Calculated properties

| crystal | space group | case | measured | functional | remark | result |
|---|---|---|---|---|---|---|
| WHfTiS6 | P312 | - | - | PBEsol | - | magnetization M 0.12 μB/atom |
| CsRbC2 | Pnma | neutral cesium-on-rubidium antisite defect, 32-atom cell, from the pure elements | - | MACE-MPA-0+D3(BJ) (machine-learned potential) | - | energy of formation 0.23 eV |
| Zr3PdCu2Al3 | P-62m | substitutional zinc impurity at the copper site, 1 in 12 | - | PBEsol | - | DOS within ~0.4 eV of EF 0.535 states/eV per atom |
| MnAl2Si | P63/mmc | substitutional tin impurity at the aluminum site, 1 in 16 | - | mBEEF | - | DOS within ~0.4 eV of EF 0.409 states/eV per atom |
| gamma′-Ni3Al | Pm-3m | - | ordered moment 0.075 μB (cubic Cu3Au type (L1_2), for Ni, magnetisation) | HSEsol | - | DOS within ~0.2 eV of EF 0.220 states/eV per atom; near-EF spin polarization 10.09 %; largest on-site spin moment 0.506 μ_B |
| YZrN2 | P4/mmm | (110) facet, 9.4 Å film | - | r2SCAN | - | DOS within ~0.2 eV of EF 0.172 states/eV per atom |
| K2NiF4-type dicalcium silicate | - | (100) facet, 3.6 Å film | - | HSE06 | - | computed Eg^dir 4.803 eV |
| beta′-molybdenum trioxide | - | substitutional phosphorus impurity at the molybdenum site (4-fold site), 1 in 8 | undoped MoO3 (Pnma): band gap 2.8 eV (powder, diffuse reflectance) | HSE06 | doubtful | computed largest energy gap near the Fermi level 1.726 eV |
| UReB3 | P63/mmc | substitutional zirconium impurity at the uranium site, 1 in 12 | - | HSE06 | doubtful: it includes the strain energy of another functional's geometry | substitution energy -0.10 eV |
| PtAg2Cu3 | Pmmm | - | - | EAM (force field) | without LO-TO splitting | maximum zone-center phonon frequency (no LO-TO splitting) 216 cm^-1 |
| Ba2Au3Ga4Ge | C222 | Cd substituting for Ga (site 2 of 3), 1 in 12 | - | HSE12s | - | DOS within ~0.4 eV of EF 0.436 states/eV per atom |
| ScInAl2N4 | Pmm2 | neutral indium-on-aluminum antisite defect (site 2 of 2), 32-atom cell | - | r2SCAN | - | computed largest energy gap near the Fermi level 2.342 eV; computed energy gap between occupied and unoccupied states 2.342 eV |
| Sc2InS | R-3m | (11-20) facet, 5.3 Å film | - | r2SCAN+D3(BJ) | - | computed VBM–CBM gap 0.00 eV |
| Ta4WMo5 | P4/mmm | - | - | MACE-MPA-0 (machine-learned potential) | - | c44 64.41 GPa; νH 0.354; longitudinal sound velocity vl (polycrystalline) 5.482 km/s; polycrystalline shear wave velocity 2.609 km/s; Debye temperature from elastic constants 342.1 K |
| Y6Ga6Se2S | C2/m | - | - | LDA | - | DOS within ~0.4 eV of EF 0.245 states/eV per atom |
| Ca2BN2F | Pnma | (001) surface, 9.9 Å film | - | r2SCAN+D4 | - | electron affinity 1.52 eV |
| LaIr2Al3 | Cmcm | neutral aluminum-on-lanthanum antisite defect, 24-atom cell | - | HSE06 | - | DOS within ~0.4 eV of EF 0.346 states/eV per atom |
| Hf3Zr3NbN7 | Cm | - | - | r2SCAN | - | lattice parameter a 5.556 angstrom; b lattice parameter 3.207 angstrom; unit-cell edge length c 18.41 angstrom |
| YIrSi | Pnma | - | - | r2SCAN | - | ΔEf -1.15 eV/atom |
| Cs2PbGeBr6 | I4/mmm | substitutional iodine impurity at the bromine site, 1 in 18 | - | HSE06 | - | computed largest energy gap near the Fermi level 1.756 eV; computed energy gap between occupied and unoccupied states 1.756 eV |
| alpha-strontium metasilicate | C2/c | substitutional gold impurity at the silicon site (site 2 of 2), 1 in 6 | - | r2SCAN | - | substitution energy 11.79 eV |
| Fe2Co3Ga | P-3m1 | (10-10) facet, 10.3 Å film | - | r2SCAN | - | magnetization M 1.73 μB/atom |
| MgZn4Se4Te | Imm2 | (010) facet, 8.2 Å film | - | LDA | - | ionization potential (IP) 5.61 eV |
| La3Cu2Zn | P4/mmm | (110) facet, 5.1 Å film | - | rev-vdW-DF2 | - | electron work function 2.85 eV |
| In3Ga3Se8 | R-3m | neutral gallium-on-selenium antisite defect (next to 1 Ga and 3 In), 28-atom cell | - | AM05 | - | DOS within ~0.4 eV of EF 0.251 states/eV per atom |
| CaLaCuTe3 | P21/m | (110) facet, 7.7 Å film | - | HSE06 | - | electron affinity 2.95 eV |
| K2HfZrO6 | Cm | - | - | PBEsol | - | polycrystalline shear wave velocity 2.942 km/s; Debye temperature from elastic constants 405.2 K |
| TiTaCr4 | F-43m | neutral missing titanium atom, 24-atom cell | - | r2SCAN | - | average outward displacement of the defect's nearest neighbors -0.020 angstrom; maximum host-atom displacement 0.030 angstrom |
| ScBiTe3 | R3m | isolated sheet, 1 layer | - | r2SCAN | doubtful | electron affinity 4.59 eV |
| RhNi3Al4 | P4/mmm | (110) facet, 6.1 Å film | - | PBEsol | doubtful: the k-mesh, or the interpolation on it, may be too coarse | electron work function 4.84 eV |
| SnSSe | R3m | neutral Se interstitial, 24-atom cell, from the pure elements | - | PBEsol | - | energy of formation 0.94 eV |
| ScCoBN | P4/nmm | - | - | PBEsol | - | lattice parameter a 3.290 angstrom; unit-cell edge length c 7.233 angstrom |